## ordered Na0.75Li0.25CuS (C2/m)
PET-OMat-S+D3(BJ) (machine-learned potential) results
Hill shear modulus: 31.66 GPa
VRH Young's modulus: 79.61 GPa
highest phonon frequency at q = 0 for the cell used in the calculation: 362.2 1/cm
mixing enthalpy with respect to P63/mmc NaCuS and P63/mmc LiCuS: 9.523 meV per atom
Poisson's ratio (Voigt–Reuss–Hill average): 0.257
longitudinal wave velocity of the polycrystalline aggregate: 4.938 km s⁻¹

## SrGa2Se2Te2 (Cccm)
vdW-DF3-opt1 results
theoretical direct band gap: 1.014 eV

## InGaNSb (Pmn21)
PET-OMat-S (machine-learned potential) results
remark: without LO-TO splitting
highest optical phonon frequency at Γ: 512 1/cm

## GaAl2N2Sb (P21)
AM05 results
reciprocal of the direction-averaged inverse hole effective mass: 0.439 m_0

## SnGe3O6 (R3), at 1 GPa
r2SCAN+rVV10 results
volume per atom: 14 A^3/atom

## Hf3S2SeTe3 (R3)
rVV10 results
remark: without LO-TO splitting
highest optical phonon frequency at Γ: 265 1/cm

## Au2AgSn2 (P-3m1)
PET-OMAD-S (machine-learned potential) results
lowest zone-center optical phonon frequency (negative if imaginary): 27.79 1/cm

## La2OsPd (Amm2)
PET-OMat-S (machine-learned potential) results
remark: doubtful: it relaxed to a cell whose proportions differ from the given one's by over 8%
Hill shear modulus: 18.98 GPa
VRH Young's modulus: 52.50 GPa
Poisson's ratio (Voigt–Reuss–Hill average): 0.383
longitudinal wave velocity of the polycrystalline aggregate: 3.222 km s⁻¹
transverse elastic wave velocity in the polycrystal: 1.403 km s⁻¹
Debye characteristic temperature from elastic data: 161.9 K

## ordered Sc0.4Ga0.2Al0.4N (R-3m)
PET-MAD-S 1.6 (machine-learned potential) results
Hill shear modulus: 164.8 GPa
VRH Young's modulus: 399.6 GPa
elastic tensor component C11: 478.4 GPa
elastic tensor component C12: 129.4 GPa
elastic tensor component C13: 83.17 GPa
elastic tensor component C33: 539.7 GPa

## CaScSeS (R3m)
r2SCAN+SOC results
volume per atom: 21 A^3/atom

## ordered Cd0.8Mg0.2Te (I-4m2)
PET-OMAD-S (machine-learned potential) results
bulk elastic modulus: 39 GPa

## WMoN (C2/m)
r²SCAN results
a-axis length: 10.19 Å
unit-cell edge length b: 2.877 Å
cell length c: 4.982 Å
volumetric mass density: 13.55 g/cm³
average distance from each atom to its closest neighbor: 2.151 Å
cell angle beta (conventional cell): 99.46 °

## CaReF6 (R-3)
PET-OMat-S (machine-learned potential) results
remark: without LO-TO splitting
highest optical phonon frequency at Γ: 637 1/cm

## ordered BaSe0.5Te0.5 (P4/mmm)
HSE results
theoretical band-gap energy: 2.5 eV

## ScInC (R-3m)
r²SCAN results
remark: doubtful: the cells may differ in a second way, such as a distortion that only some of them made, so their differences needn't come from the stated change
electronic DOS in a window of about ±0.2 eV centered on the Fermi energy: 0.270 states/eV per atom
direction-averaged Drude plasma frequency: 4.171 eV
basal-plane Drude plasma energy ħω_p: 4.245 eV
c-axis Drude plasma frequency: 4.020 eV
⟨ρλ⟩ (orientational average): 18.68 10⁻¹⁶ Ω m²
in-plane ρλ product: 18.34 10⁻¹⁶ Ω m²

## CsKLi2ZrS4 (P2)
r²SCAN results
volume per atom: 28 A^3/atom

## AgAlSeS (I212121)
MS2 results
formation energy per atom: -0.7 eV atom⁻¹

## AlSiO3 (P-31m)
r²SCAN results
ε(0): 7

## ScInTe2 (C2/m)
PET-OMat-S (machine-learned potential) results
volume per atom: 31 A^3/atom

## TaNbN2 (Pmc21)
r2SCAN+rVV10 results
electronic DOS in a window of about ±0.2 eV centered on the Fermi energy: 0.263 states/eV per atom

## Sc2SeS2 (Pm)
vdW-DF2 results
effective mass of electrons: 0.93 m_0

## Ag2ZnSiO4 (Pc), -1.5% biaxial strain in the (001) plane
PET-MAD-S 1.6 (machine-learned potential) results
strain-induced change in total energy: 1.696 meV per atom
average in-plane normal stress (+ tensile, − compressive): -1.350 GPa

## BaLaNiO4 (I4mm)
MACE-MPA-0 (machine-learned potential) results
volume per atom: 14 A^3/atom

## Mg3BN3 (P4/mmm), -1% uniaxial strain along [001]
vdW-DF3-opt1 results
volume per atom: 11 A^3/atom
expt.: unstrained Mg3BN3 (P63/mmc): volume = 12.46 Å³/atom (diffraction)

## ordered In0.4Ga0.4Al0.2Sb (I-4m2)
GGA-PBEsol results
volume per atom: 31 A^3/atom

## Li2TlRhO4 (P2/m)
DD-r2SCANH results
theoretical band-gap energy: 2.4 eV

## BeSnPAs (I212121)
GGA-PBEsol results
formation energy per atom: -0.2 eV atom⁻¹

## Mn5Fe (P-62m), +3.38% shear strain between [11-20] and [1-100]
PET-OMat-S (machine-learned potential) results
strain-induced change in total energy: 3.806 meV per atom
τ_shear: 3.231 GPa

## Y4CS2 (Cmmm)
HSE results
electronic DOS in a window of about ±0.2 eV centered on the Fermi energy: 0.373 states/eV per atom

## SrLa2PbO6 (R-3)
GGA-PBEsol results
ε(0): 18

## WRu3Co2 (P-6m2)
rMS-RPBEl results
volume per atom: 13 A^3/atom

## In5N2PAs2 (R3m)
rev-vdW-DF2 results
theoretical band-gap energy: 0.0 eV